SO2 (Aea2): theory against experiment

Volume
- calculated, PET-OMat-S+D3(BJ) (machine-learned potential): 17.82 Å³/atom
- calculated, BEEF-vdW: 20.67 Å³/atom
- calculated, MACE-MPA-0+D3(BJ) (machine-learned potential): 19.44 Å³/atom
- calculated, rVV10: 16.76 Å³/atom
- calculated, r2SCAN+U+rVV10: 16.96 Å³/atom
- calculated, r2SCAN+D4: 17.44 Å³/atom
- calculated, r2SCAN: 18.38 Å³/atom
- calculated, LDA: 13.88 Å³/atom
- calculated, rev-vdW-DF2: 17.27 Å³/atom
- calculated, vdW-DF3-opt2: 17 Å³/atom
- calculated, optB86b-vdW: 17.59 Å³/atom
- calculated, HSE06+D3(BJ): 18.11 Å³/atom
- calculated, PET-OMAD-S+D3(BJ) (machine-learned potential): 16.95 Å³/atom
- calculated, r2SCAN+D3(BJ): 16.87 Å³/atom
- expt.: 18.45 Å³/atom (143 K, diffraction)

Highest zone-center phonon (calculated without LO-TO splitting)
- calculated, HSE06+D3(BJ): 1377 cm⁻¹
- calculated, r2SCAN+D3(BJ): 1321 cm⁻¹
- calculated, LDA: 1204 cm⁻¹
- calculated, rVV10: 1190 cm⁻¹
- calculated, PBEsol+D3(BJ): 1278 cm⁻¹
- calculated, r2SCAN+rVV10: 1316 cm⁻¹
- calculated, BEEF-vdW: 1248 cm⁻¹
- calculated, HSE06+D3: 1353 cm⁻¹
- calculated, PET-OMAD-S+D3(BJ) (machine-learned potential): 1277 cm⁻¹
- calculated, rev-vdW-DF2: 1235 cm⁻¹
- expt.: 1322 cm⁻¹ (infrared absorption)